At the an optimally tuned hybrid (PBE-based, with a spin-orbit correction) level, monoclinic SrLaNI<sub>2</sub> in C2/m shows a calculated excess of the least direct gap over the band gap, by the optimally tuned hybrid of 0.09 eV.
As measured, Al2O3 (trigonal, R-3c) has a density of 3.9 g/cm³. At the r²SCAN+D4 level, orthorhombic alumina (Al<sub>2</sub>O<sub>3</sub>) in Fdd2 shows a density of 2.99 g/cm³.
At the HSE06 level, KLiS2O7 in C2 shows a calculated band gap of 7.34 eV.
According to r²SCAN, orthorhombic SmGeSb in Cmcm has a density of 7.59 g/cm³, an energy above competing phases of 102 meV/atom and a states at Fermi level of 0.29 per eV per atom.
As measured, BaSn3 (P63/mmc) has a volume of 30.93 Å³/atom (120 K, diffraction). According to r²SCAN, hexagonal BaSn<sub>3</sub> in P6<sub>3</sub>/mmc has a volume of 32.3 Å³ per atom.
At the r²SCAN level, CuInGaO4 in P2/m shows a density of 6.44 g/cm³ and a cohesive energy of 4.52 eV/atom.
According to r²SCAN+rVV10, MgAuBr in P-3m1 has a density of 7.20 g/cm³, an energy above competing phases of 197 meV/atom and a cohesive energy of 3.26 eV/atom.
According to r²SCAN+U, rhombohedral VReF<sub>6</sub> in R-3 has a largest atomic moment of 2.21 μB, a magnetisation of 0.00 T and a lead of parallel spins over the best other order of -64.8 meV per magnetic atom.
At the r²SCAN level, hexagonal CsCu<sub>3</sub>P<sub>2</sub> in P6<sub>3</sub>/mmc shows an energy of formation of -0.11 eV per atom.
At the PBEsol level, tetragonal Ca<sub>4</sub>Ag<sub>4</sub>Ga in I4/mmm shows a net moment of 0.00 μB per atom.
According to r²SCAN, rhombohedral lithium antimonate (LiSbO<sub>3</sub>) in R-3 has a density of 5.17 g/cm³, an energy above competing phases of 29 meV/atom and a cohesive energy of 4.32 eV/atom.
At the r²SCAN level, monoclinic Ca<sub>2</sub>Co<sub>3</sub>O<sub>7</sub> in C2/m (remark: the magnetic order is undecided) shows a net moment of 0.00 μB per atom.